Computed values

Ga2AlP3 (C222) by GFN1-xTB (tight binding) → volume 22 Å³/atom
cristobalite-like BPO4, -3% biaxial strain in the (001) plane by PBE+D3(BJ) → volume 10 Å³/atom [experimental value: unstrained BPO4 (I-4): volume = 10.38 Å³/atom (diffraction)]
WSe3 (P4/mbm) by PBE+D3(BJ) → volume 34 Å³/atom
Hf2TiNb2N5 (Immm), +2.25% biaxial strain in the (010) plane by MACE-MPA-0 (machine-learned potential) → volume 11 Å³/atom
Hf2Zr2Ni2In5 (P2/m) by DFT (PBE) → volume 20 Å³/atom
half-Heusler HoAuSn, +1% biaxial strain in the (001) plane by DFT (PBEsol) → volume 25 Å³/atom [experimental value: unstrained HoAuSn (F-43m): volume = 24.22 Å³/atom (diffraction)]
GaB2N2P (Imm2) by DFT (PBEsol) → volume 14 Å³/atom
ZrGeSiN4 (Cm) by PET-OMat-S+D3(BJ) (machine-learned potential) → volume 11 Å³/atom
KMgSb (P4/nmm) by LAK → volume 32 Å³/atom [experimental value: volume = 31.65 Å³/atom (diffraction)]
MoC2 (I4/mmm) by DFT (PBEsol) → volume 9 Å³/atom
HgBa2FeO4 (P4/mmm) by SevenNet-l3i5 (machine-learned potential) (remark: doubtful: it relaxed to a cell whose proportions differ from the given one's by over 8%) → volume 18 Å³/atom
CoPtPdMn (Pmmm), -1.6% uniaxial strain along [010] by DFT (PBE) → volume 14 Å³/atom
BaCo2As2 (I4/mmm), at 20 GPa by TPSS → volume 16 Å³/atom
ZrCd3 (I4/mmm) by DFT (PBEsol) → volume 20 Å³/atom [experimental value: ZrCd3 (P4/mmm): volume = 20.99 Å³/atom (diffraction)]
rock-salt TiN (Fm-3m) by revTPSS → volume 10 Å³/atom [experimental value: volume = 9.51 Å³/atom (diffraction)]
GeSi4 (C2/m), +2% uniaxial strain along [010] by GFN1-xTB (tight binding) → volume 23 Å³/atom
MgLu2S4 (Fd-3m), +3.6% biaxial strain in the (001) plane by PET-OMat-S (machine-learned potential) → volume 24 Å³/atom [experimental value: unstrained MgLu2S4 (Fd-3m): volume = 23.44 Å³/atom (diffraction)]
LaHf3Bi5 (P-62m), at 1.5 GPa by DFT (PBE) → volume 39 Å³/atom
delafossite CuScO2 (R-3m) by PET-MAD-S 1.6 (machine-learned potential) → volume 13 Å³/atom [experimental value: volume = 12.75 Å³/atom (diffraction)]
CdZnSeTe (P3m1), -1.5% biaxial strain in the (10-10) plane by Stillinger-Weber (force field) → volume 28 Å³/atom
Pt2CuTi (P4/mmm), at 16 GPa by EAM (force field) (remark: doubtful: it relaxed to a cell whose proportions differ from the given one's by over 8%) → volume 13 Å³/atom
CoCrO3 (R3c) by PBE+U → volume 9 Å³/atom
Pb5CdTe6 (C2/m), +1.5% uniaxial strain along [010] by GFN1-xTB (tight binding) → volume 30 Å³/atom
BaSrBi4O12 (P2/m) by DFT (PBE) → volume 17 Å³/atom
spinel Y2CdS4 (Fd-3m), +1.5% biaxial strain in the (001) plane by r2SCAN meta-GGA → volume 26 Å³/atom
B2 CoFe (Pm-3m) by revPBE → volume 12 Å³/atom [experimental value: volume = 11.66 Å³/atom (diffraction)]
ZrSi3C2Ge2 (R3m), at 10 GPa by PET-OMAD-S (machine-learned potential) → volume 14 Å³/atom
LaYSc2O6 (P-3m1) by PET-OMat-S (machine-learned potential) → volume 15 Å³/atom
MnFeGe2O6 (C2/c) by PBE+U → volume 12 Å³/atom
Al4Te2SeS (P3m1) by PET-OMat-S+D3(BJ) (machine-learned potential) → volume 27 Å³/atom
CaMg4Y (F-43m) by DFT (PBE) → volume 27 Å³/atom
VHf2NbO8 (Cmm2) by DFT-LDA → volume 11 Å³/atom